Formula & Space group & System & Method & Remark & Result & observed \\
\hline
spinel ZnCr2Se4 & - & under uniaxial strain of -2.4% in the [111] direction & SevenNet-0 (machine-learned potential) & - & energy relative to the unstrained cell 2.629 meV/atom; uniaxial stress, positive in tension -1.619 GPa & - \\
In4Se3S & P3m1 & (0001) plane strained biaxially by +2% & DFT-HSE06 & - & calculated band gap 0.77 eV & - \\
Ta2MoTiSi4 & Pmm2 & - & PET-OMAD-S (machine-learned potential) & - & volume 15.0 Å³ per atom & - \\
Mg2ZrSnO6 & Fm-3m & - & DFT-PBEsol & without LO-TO splitting & highest zone-center phonon frequency 902 cm⁻¹ & - \\
AuGaSSe & - & ultrathin sheet & DFT (LDA) & - & lowest optical phonon at the zone centre (negative if imaginary) 22.43 cm⁻¹ & - \\
VCr2Sn & Fm-3m & - & DFT-PBEsol & doubtful & net magnetic moment 0.73 μB per atom & - \\
GeSi2 & P3m1 & - & DFT-r2SCAN & - & elastic Debye temperature 525.2 K & - \\
HfNbN2 & P-6m2 & on the lattice of HfMoN2 & SevenNet-0 (machine-learned potential) & without LO-TO splitting & highest zone-center phonon frequency 699 cm⁻¹ & - \\
PbAl2HfO6 & P4/mmm & under 2 GPa & DFT-r2SCAN & - & mean electron effective mass 0.56 electron masses & - \\
ScN & P63/mmc & biaxially strained by +1.5% in the (0001) plane, cell otherwise fixed & PBE0 & - & calculated smallest direct gap 3.000 eV & unstrained ScN (rock-salt, Fm-3m): smallest direct gap = 2.1 eV \\
InGa3Se3S & P3m1 & at 4.5 GPa & HSE06@PBE & - & calculated smallest direct gap 1.464 eV & - \\
TaHf2C3 & P-3m1 & with the lattice vectors of TaNb2C3 & MS2 & - & density of states within about 0.2 eV of the Fermi level 0.210 states/eV per atom & - \\
zinc-blende ZnSe & - & (110) plane strained biaxially by -2.25% & DFT-PBEsol & without LO-TO splitting & highest zone-center phonon frequency 221 cm⁻¹ & unstrained ZnSe (zincblende, F-43m): highest zone-centre phonon = 207 cm⁻¹ (Raman scattering) \\
W2AuAl5 & P4/mmm & - & PET-OMAD-S (machine-learned potential) & - & bulk modulus 159 GPa & - \\
Ti2NbVO8 & Immm & (010) plane strained biaxially by -2.4% & DFT-PBEsol & - & net magnetic moment 0.16 μB per atom & - \\
SiSn & R-3m & +2% biaxial strain in the (11-20) plane, other dimensions held & GFN1-xTB (tight binding) & - & lowest optical phonon at the zone centre (negative if imaginary) 45.10 cm⁻¹ & - \\
WMoO6 & Imma & under 2 GPa & DFT-r2SCAN & - & lattice constant a 7.470 Å; lattice constant b 7.471 Å; lattice constant c 7.954 Å; density 5.623 g/cm³; mean distance to the nearest neighbour 1.810 Å; shortest distance from Mo to its first shell of neighbours 1.721 Å & - \\
Ca2TiTaO6 & P4/mmm & - & MACE-MPA-0 (machine-learned potential) & without LO-TO splitting & highest zone-center phonon frequency 625 cm⁻¹ & - \\
EuCO3 & R3m & at 12 GPa & DFT-HSE06 & - & largest spin moment on one atom 6.724 μB & - \\
In2GaP3 & Cm & Cm order & DFT-r2SCAN & doubtful: it includes the strain energy of another functional's geometry & energy relative to the Imm2 order 8.585 meV/atom & - \\
BaPbZr2O6 & Amm2 & under 9 GPa & DFT-PBE & - & mean electron effective mass 0.60 electron masses & - \\
Hg2TeS & R-3m & - & DFT-PBEsol & - & volume 23.8 Å³ per atom & - \\
Ga7AlN6Sb2 & Pm & - & DFT-PBEsol & - & density 5.765 g/cm³; mean distance to the nearest neighbour 2.006 Å; lattice constant a 8.441 Å; lattice constant b 3.344 Å; lattice constant c 8.804 Å; β of the conventional cell 102.5 ° & - \\
Sr2Zn5Cd5 & P-6m2 & - & PET-OMat-S (machine-learned potential) & - & volume 22.7 Å³ per atom & - \\
SnO2 & P3121 & - & DFT-PBEsol & - & volume 16.5 Å³ per atom & SnO2 (P42/mnm): volume = 11.91 Å³/atom (diffraction) \\
VCoNiSi6 & I4mm & (001) plane strained biaxially by +3% & DFT-PBEsol & - & density of states within about 0.2 eV of the Fermi level 0.380 states/eV per atom & - \\
TiGeSi2O8 & P3m1 & - & DFT-r2SCAN & - & formation energy -2.70 eV per atom & - \\
GaAl3O6 & Cm & (001) plane strained biaxially by +1.5% & PET-MAD-S 1.6 (machine-learned potential) & - & volume 9.9 Å³ per atom & - \\
FeOCl & P2/c & - & rev-vdW-DF2 & - & shortest distance from Cl to its first shell of neighbours 2.347 Å; longest distance from Cl to its first shell of neighbours 2.347 Å & - \\
CrW2CN2 & Amm2 & under uniaxial strain of -0.5% in the [100] direction & DFT-PBEsol & - & lattice constant a 2.748 Å; lattice constant b 2.831 Å; lattice constant c 14.58 Å; density 13.46 g/cm³; mean distance to the nearest neighbour 2.120 Å; shortest distance from C to its first shell of neighbours 2.155 Å & - \\
Ti2Nb3CrN6 & P3m1 & - & DFT-PBEsol & - & net magnetic moment 0.18 μB per atom & - \\
Cu4SnSiO8 & P2/m & - & MACE-MPA-0 (machine-learned potential) & - & lowest optical phonon at the zone centre (negative if imaginary) 46.54 cm⁻¹ & - \\